Computed values

| Crystal | Space group | System | Theory | Remark | Result | experiment |
|---|---|---|---|---|---|---|
| ZrIr2Zn | P4/mmm | - | LDA | - | density of states within about 0.2 eV of the Fermi level 0.216 states/eV per atom; mean Fermi velocity 5.877 10⁵ m/s | - |
| InGa2P3 | Pmm2 | - | PET-MAD-S 1.6 (machine-learned potential) | - | volume 22.0 Å³ per atom | - |
| Mo2AlNi | Cmmm | - | r2SCAN+rVV10 | doubtful | density of states within about 0.2 eV of the Fermi level 0.561 states/eV per atom | - |
| KSrBi | F-43m | - | r2SCAN | - | volume 44.8 Å³ per atom | - |
| SrMg5 | P6/mmm | - | mBEEF | - | energy of formation 0.02 eV per atom | - |
| Ga6N2P2SbAs | P1 | - | MACE-MPA-0 (machine-learned potential) | - | elastic Debye temperature 318.5 K | - |
| CdZnSSe | P3m1 | - | DD-RSH-CAM | - | calculated smallest direct gap 2.780 eV | Cd0.5Zn0.5S0.5Se0.5 (wurtzite, P63mc): band gap = 2.43 eV (film, 300 K, optical transmission) |
| BaMg2Cu2 | I4/mmm | +0.75% uniaxial strain along [001] | PET-OMat-S (machine-learned potential) | - | lowest optical phonon at the zone centre (negative if imaginary) 90.76 cm⁻¹ | - |
| AgInSe2 | R-3m | +1.5% uniaxial strain along [1-100] | r2SCAN-L | - | energy relative to the unstrained cell -1.772 meV/atom; uniaxial stress, positive in tension 0.233 GPa | - |
| Sr2HfZrO6 | I4/m | - | mBEEF | - | volume 13.8 Å³ per atom | - |
| BeZnCd2S2Se2 | Pm | - | r2SCAN+D3(BJ)+SOC | - | energy of formation -0.87 eV per atom | - |
| C2HgN2Te2 | P21/c | - | r2SCAN+D3(BJ) | doubtful: it relaxed to a cell whose proportions differ from the given one's by over 8% | mean electron mass 1.11 electron masses | - |